Simulation summary

## Ca1 O6 Sn2 Sr1 [P4/mmm]
evGW0@r2SCAN results
theoretical E<sub>gap</sub>: 3.98 eV

## O7 Sr1 Ti2 Zr1 [C2], lattice parameters set to CaZrTi<sub>2</sub>O<sub>7</sub> values
B1WC results
theoretical E<sub>gap</sub>: 5.31 eV

## MoN [Pnma]
MGGAC results
theoretical E<sub>gap</sub>: 0.00 eV
measured: MoN (P63mc): band gap = 0 eV (a metal, no gap)

## F5 Lu1 Zn1 [C2/c]
SOGGA results
theoretical E<sub>gap</sub>: 4.77 eV

## TaRhCoZn [F-43m]
PBEsol results
theoretical E<sub>gap</sub>: 0.00 eV

## In1 Sb1 Se1 Te2 [R3m]
HSE06 results
theoretical E<sub>gap</sub>: 0.52 eV

## Cl3 Mn1 Rb1 [P4/mbm], ↑↑ spin arrangement
N12 results
theoretical E<sub>gap</sub>: 0.54 eV

## Fe1 Ni2 Pt1 [P4/mmm]
rSCAN results
theoretical E<sub>gap</sub>: 0.00 eV

## anti-K2NiF4-type Ca<sub>4</sub>Bi<sub>2</sub>O, (100)-plane biaxial strain: +1.5%
HSE06 results
theoretical E<sub>gap</sub>: 1.43 eV

## Ge1 Sc6 Se2 Te3 [C2/m]
HSE06 results
theoretical E<sub>gap</sub>: 0.00 eV

## Al1 Co3 Ge2 Hf2 W1 [Pm], lattice parameters set to Ti<sub>2</sub>WCo<sub>3</sub>AlGe<sub>2</sub> values
HSE03 results
theoretical E<sub>gap</sub>: 0.00 eV

## O8 P2 Sr1 Zr1 [P-3m1]
BEEF-vdW results
theoretical E<sub>gap</sub>: 3.78 eV

## CuAg5As2S8 [C2], at 2 GPa
r2SCANh results
theoretical E<sub>gap</sub>: 1.47 eV

## Cd3 I3 Sb1 [Pm]
MS-PBEl results
theoretical E<sub>gap</sub>: 0.99 eV

## C8H8BrNSe2 [P21]
HISS results
theoretical E<sub>gap</sub>: 2.35 eV

## Be1 Se2 [Pnnm], pressurized to 2 GPa
LDA (VWN) results
remark: doubtful: the gap is so narrow that the bands may be crossed or inverted
theoretical E<sub>gap</sub>: 0.13 eV

## Ga2 O7 Si2 [C2/m], -3.6% strain applied along the [001] axis
RS-DDH results
theoretical E<sub>gap</sub>: 6.74 eV

## S4 V1 Y1 [I4<sub>1</sub>/a]
r2SCANh results
theoretical E<sub>gap</sub>: 1.29 eV

## CF<sub>4</sub> phase II, pressurized to 2 GPa
r2SCAN+D3(BJ) results
theoretical E<sub>gap</sub>: 10.78 eV

## CrRu5Si4 [P4/mmm]
r2SCAN+rVV10 results
remark: not the ground state
theoretical E<sub>gap</sub>: 0.00 eV

## As1 In3 Sb2 [P-3m1], -0.8% strain applied along the [0001] axis
r²SCAN results
theoretical E<sub>gap</sub>: 0.00 eV

## HgSnSeTe [P4/mmm]
HSE06 results
theoretical E<sub>gap</sub>: 0.00 eV

## C<sub>6</sub>H<sub>7</sub>FO<sub>3</sub> [P1], pressurized to 1 GPa
mBEEF results
theoretical E<sub>gap</sub>: 5.67 eV

## Ca1 O9 Sr2 Ti3 [Pm]
r2SCANh results
theoretical E<sub>gap</sub>: 3.45 eV

## Ni1 O2 [P6<sub>3</sub>mc]
LDA results
theoretical E<sub>gap</sub>: 0.75 eV

## Cd1 Hf1 N2 [I4<sub>1</sub>/amd]
TASK results
theoretical E<sub>gap</sub>: 1.46 eV

## Cd1 O4 Sn3 [R-3m]
PBEsol results
theoretical E<sub>gap</sub>: 0.00 eV

## O1 Sc3 [P6<sub>3</sub>22]
HSE06 results
theoretical E<sub>gap</sub>: 0.00 eV

## tetragonal pentaerythritol (C<sub>5</sub>H<sub>12</sub>O<sub>4</sub>)
HSE06+D3 results
theoretical E<sub>gap</sub>: 6.90 eV

## La4MnPdN4 [Cmmm]
PBEsol results
theoretical E<sub>gap</sub>: 0.00 eV

## ordered As<sub>2</sub>Te<sub>1.5</sub>S<sub>1.5</sub> [Cm]
DD-r2SCANH results
theoretical E<sub>gap</sub>: 1.05 eV

## Ni2Pd2Au3In2 [P1], Cm order
vdW-DF results
theoretical E<sub>gap</sub>: 0.00 eV